Computed values

PET-OMat-S+D3(BJ) (machine-learned potential) gives wurtzite magnesium selenide ((0001) biaxial strain, ε = +1%) an energy relative to the unstrained cell of 1.152 meV/atom and a mean in-plane stress, positive in tension of 0.722 GPa.

PBEsol predicts that MoSi2-type OsAl2 ((110) biaxial strain, ε = -1%) has a longitudinal speed of sound in a polycrystal of 6.525 km/s, a transverse speed of sound in a polycrystal of 3.975 km/s and an elastic Debye temperature of 548.3 K.

PBEsol gives cristobalite-like boron phosphate ((100) biaxial strain, ε∥ = +3%, ε⊥ = 0) an electron effective mass of 0.58 electron masses.

PBE gives face-centered cubic iridium (under +5.4% shear between [001] and [110]) a density of states within about 0.2 eV of the Fermi level of 0.979 states/eV per atom, a mean Fermi velocity of 7.392 10⁵ m/s, a Drude plasma energy (mean over directions) of 10.39 eV, a resistivity times mean free path, ρλ (mean over directions) of 3.725 10⁻¹⁶ Ω m², an energy relative to the unstrained cell of 34.52 meV/atom and a shear stress of 14.12 GPa. In the lab, Ir (Fm-3m) shows a product of resistivity and mean free path of 3.8 10⁻¹⁶ Ω m² (film, 295 K, by Fuchs' model, Fuchs-Sondheimer fit of resistivity against thickness).